DFT results

InSiTe3 [P-31m] by rVV10 -> volume 32.2 Å³ per atom
AlB2 [P6/mmm] by DFT (r2SCAN) -> volume 8.5 Å³ per atom
Al5P3As2 [R3m], (0001)-plane biaxial strain: -2.4% by DFT (r2SCAN) -> volume 20.6 Å³ per atom
Ag2InAlTe4 [I-4] by DFT (PBEsol) -> volume 31.4 Å³ per atom
palladium silicide [P-62m] by r2SCAN+rVV10 -> volume 14.0 Å³ per atom; vs experiment: volume 13.94 Å³/atom (diffraction)
Ca2InCuP2 [P-6m2] by vdW-DF2 (remark: doubtful: it relaxed to a cell whose proportions differ from the given one's by over 8%) -> volume 23.6 Å³ per atom
spinel cadmium indate [Fd-3m], [001] axis strained uniaxially by +0.5% by DFT (PBEsol) -> volume 13.9 Å³ per atom; vs experiment: unstrained CdIn2O4 (Fd-3m): volume 13.75 Å³/atom (diffraction)
hafnium disulphide [R-3m] by optB88-vdW -> volume 22.3 Å³ per atom
Mg3CdSSeTe2 [Cm] by DFT-LDA -> volume 28.6 Å³ per atom
TiVW [P3m1] by MACE-MPA-0 (machine-learned potential) -> volume 15.2 Å³ per atom
rock-salt SnSe [Fm-3m], -1.5% uniaxial strain along [111] by DFT (PBEsol) -> volume 26.1 Å³ per atom; vs experiment: unstrained SnSe (Fm-3m): volume 27.27 Å³/atom (diffraction)
chalcopyrite BeGeAs2 by DFT (r2SCAN) -> volume 19.8 Å³ per atom